compound	symmetry	case	functional	remark	result	experiment
Na2PdH6	Fm-3m	+3% uniaxial strain along [001]	HSE06	-	calculated minimum direct band gap 4.622 eV	-
IrAgS2	#166	-	PET-OMat-S (machine-learned potential)	without LO-TO splitting	highest Γ-point phonon frequency 398 cm-1	-
LiBa2CuAs2	P-6m2	-	r2SCAN	-	formation energy -1.04 eV/atom	-
PtNb2Si2	#71	-	HISS	without LO-TO splitting	highest Γ-point phonon frequency 530 cm-1	-
YAgNi	Imma	-	r2SCAN	-	mean density of states in a window of roughly ±0.2 eV centred on EF 0.624 states/eV per atom; Drude plasma energy ħω_p averaged over directions 3.895 eV; direction-averaged ρλ 13.94 10⁻¹⁶ Ω m²	-
SbAlPAs	#9	-	MACE-MPA-0 (machine-learned potential)	-	compression modulus 40 GPa	-
Fe3PdN	Pm-3m	-	rVV10	-	formation energy -0.10 eV/atom	-
Zn3Pt3Mg2	#38	-	vdW-DF2	doubtful: this method may have relaxed the cell to another structure than the given one	average volume per atom 17.4 Å³ per atom	-
TaTe4	P4/mcc	+3.38% shear strain between [110] and [001]	r2SCAN	without LO-TO splitting	highest Γ-point phonon frequency 178 cm-1	-
AgFrO2	#63	-	PBEsol+U	-	shear modulus (VRH average) 10.38 GPa; polycrystalline Young's modulus (Hill) 27.75 GPa; frequency of the highest optical mode at Γ in the computed cell 581.7 cm-1; Hill-averaged Poisson ratio 0.337; polycrystalline longitudinal sound velocity 2.629 km/s; shear sound speed (polycrystalline) 1.304 km/s	-
ordered K1.5Na0.5O	#115	-	SevenNet-0 (machine-learned potential)	-	minimum optical phonon frequency ω_min at the Γ point (imaginary modes negative) -29.98 cm-1	-
Zr2TiS6	#12	-	vdW-DF2	-	direction-averaged hole mass mh (harmonic mean) 0.847 m₀	-
alpha-Bi2Se3	-	-	rVV10	-	average volume per atom 29.9 Å³ per atom	volume 28.38 Å³/atom (diffraction)
SrHfNb2O8	P-3m1	-	r2SCAN	-	density 4.729 g/cm³; average nearest-neighbor distance ⟨dNN⟩ 1.918 Å; length of lattice vector a 5.878 Å; c-axis lattice parameter 6.805 Å; average distance from the Nb site to its 4 nearest neighbors 1.848 Å	-
Sr2SCl2	#166	-	rVV10	-	CBM effective mass 0.68 m₀	-
GaB4As4Sb	#44	-	LDA	doubtful: the gap is so narrow that the bands may be crossed or inverted	calculated minimum direct band gap 0.122 eV	-